We ran HSE06 hybrid DFT on monoclinic InSnF$_7$ (P2$_1$) and found that its calculated smallest valence-to-conduction band separation at the same k-point is 5.61 eV.

We ran HSE06 hybrid DFT on LuBiO4 (P2/m) and found that its calculated smallest valence-to-conduction band separation at the same k-point is 1.80 eV.

When AgTe2I (P21/c) is calculated with HSE06 hybrid DFT, the calculated smallest valence-to-conduction band separation at the same k-point is 1.70 eV.

We ran HSE06 hybrid DFT on In2HfI6 (P21/c) and found that its calculated smallest valence-to-conduction band separation at the same k-point is 2.29 eV.

When hexagonal Y$_6$Ag$_4$Hg$_3$O$_{14}$ (P6$_3$/m) is calculated with HSE06 hybrid DFT, the calculated smallest valence-to-conduction band separation at the same k-point is 4.13 eV.

When rhombohedral PbSn(BO$_3$)$_2$ (R$\bar{3}$) is calculated with HSE06 hybrid DFT, the calculated smallest valence-to-conduction band separation at the same k-point is 5.52 eV.

We ran HSE06 hybrid DFT on spinel MgIn$_2$O$_4$ and found that its calculated smallest valence-to-conduction band separation at the same k-point is 3.54 eV.

We ran HSE06 hybrid DFT on rhombohedral DyAlO$_3$ (R$\bar{3}$c) (remark: 4f levels left out) and found that its calculated smallest valence-to-conduction band separation at the same k-point is 7.08 eV.

When tetragonal NaTlF$_4$ (I4$_1$/amd) is calculated with HSE06 hybrid DFT, the calculated smallest valence-to-conduction band separation at the same k-point is 4.08 eV.

We ran HSE06 hybrid DFT on cubic CsSrBr$_3$ (Pm$\bar{3}$m) and found that its calculated smallest valence-to-conduction band separation at the same k-point is 5.61 eV.

We ran vdW-DF-cx on monoclinic BaCCl (C2/m) and found that its calculated smallest valence-to-conduction band separation at the same k-point is 3.71 eV.

We ran HSE06 hybrid DFT on Sn2GeS6 (P-31m) and found that its calculated smallest valence-to-conduction band separation at the same k-point is 2.31 eV.

When Rb2BiF5 (Cmcm) is calculated with HSE06 hybrid DFT, the calculated smallest valence-to-conduction band separation at the same k-point is 6.64 eV.

When orthorhombic CsBeBN$_2$ (Fmmm) is calculated with HSE06 hybrid DFT, the calculated smallest valence-to-conduction band separation at the same k-point is 3.23 eV.

When trigonal GaAlWO$_6$ (P312) is calculated with HSE06 hybrid DFT, the calculated smallest valence-to-conduction band separation at the same k-point is 4.10 eV.

When Cs4Sb2O5 (Cm) is calculated with HSE06 hybrid DFT, the calculated smallest valence-to-conduction band separation at the same k-point is 3.81 eV.

We ran HSE06 hybrid DFT on monoclinic AgBiO$_2$ (P2$_1$/m) and found that its calculated smallest valence-to-conduction band separation at the same k-point is 2.86 eV.

When Rb2Zn3O4 (C2/c) is calculated with r2SCAN meta-GGA, the calculated smallest valence-to-conduction band separation at the same k-point is 2.03 eV.

When rhombohedral La$_2$ZnO$_3$S (R3m) is calculated with HSE06 hybrid DFT, the calculated smallest valence-to-conduction band separation at the same k-point is 4.24 eV.

We ran HSE06 hybrid DFT on CsSb4O6Cl (P6/mmm) and found that its calculated smallest valence-to-conduction band separation at the same k-point is 3.97 eV.

We ran HSE06 hybrid DFT on cubic Sr$_3$SnSe$_4$ (I4$_1$32) and found that its calculated smallest valence-to-conduction band separation at the same k-point is 2.91 eV.

We ran DFT (PBEsol) on cristobalite-type PON (I2$_1$2$_1$2$_1$) and found that its calculated smallest valence-to-conduction band separation at the same k-point is 5.56 eV.

When monoclinic GaAl$_3$O$_6$ (Cm) is calculated with HSE06 hybrid DFT, the calculated smallest valence-to-conduction band separation at the same k-point is 5.88 eV. In the lab, GaAl3O6 (alloy, R-3c) shows a band gap of 7.88 eV (film, XPS energy-loss onset).

We ran HSE06 hybrid DFT on orthorhombic Cs$_2$Al$_2$Si$_3$O$_{10}$ (Fdd2) and found that its calculated smallest valence-to-conduction band separation at the same k-point is 6.59 eV.